## CuAu-I ordered InGaAs2 [P-4m2]
DFT-HSE06 results
calculated bandgap energy: 0.7 eV
experiment: Ga0.5In0.5As (alloy): band gap 0.8 eV (polycrystal, 100 K, direct, n = 5e16 to 2.5e18 cm-3, photoconductivity)

## AlBN2 [P-4m2], +2% biaxial strain parallel to (110)
DFT-HSE06 results
calculated bandgap energy: 4.4 eV

## TiZr2GeO8 [Cm]
DFT-r2SCAN results
calculated bandgap energy: 3.6 eV

## Nb2PbO6 [R3], +1.5% biaxial strain parallel to (0001)
RPBE results
calculated bandgap energy: 2.7 eV

## ordered Mg0.75Zn0.25Se [C2/m]
rSCAN results
calculated bandgap energy: 1.4 eV

## NaLiClBr [R3m], +3% biaxial strain in (0001), no Poisson relaxation
PBE0@PBE results
calculated bandgap energy: 6.3 eV

## HgZnTe2 [P-4m2]
AM05 results
remark: doubtful: the gap is so narrow that the bands may be crossed or inverted
calculated bandgap energy: 0.1 eV

## ordered Ge0.5Si0.5O2 [C2], -2.4% biaxial strain parallel to (001)
HSE06@PBE results
calculated bandgap energy: 6.1 eV

## HfGeSi4N8 [Pm], +0.75% uniaxial deformation along [010]
DFT-PBEsol results
calculated bandgap energy: 2.7 eV

## ordered ZnS0.6Se0.4 [Cm], +2% uniaxial deformation along [001]
DFT-PBE results
calculated bandgap energy: 1.4 eV

## Ti2PbSrO6 [I4mm]
GW (G0W0 from PBE) results
calculated bandgap energy: 3.5 eV
experiment: Pb0.5Sr0.5TiO3 (alloy): optical gap 3.55 eV (film)

## Cu3In4 [I4/mmm], +1.5% biaxial strain in the (100) plane
DFT-PBEsol results
calculated bandgap energy: 0.0 eV

## BiTaO4 [Pmn21]
PBE0@PBE results
calculated bandgap energy: 4.2 eV
experiment: BiTaO4 (P-1): band gap 2.77 eV (powder, UV-visible diffuse reflectance)

## TaNaO3 [R3c]
BLYP results
calculated bandgap energy: 2.8 eV
experiment: TaNaO3 (orthorhombic, Pnma): band gap 4.1 eV (direct)

## SnMg2GeO6 [R3], shear strain of +2.25% between the [0001] and [11-20] directions
RPBE+D3 results
calculated bandgap energy: 3.1 eV

## YNa3Cl6 [R-3]
DFT-PBEsol results
calculated bandgap energy: 5.3 eV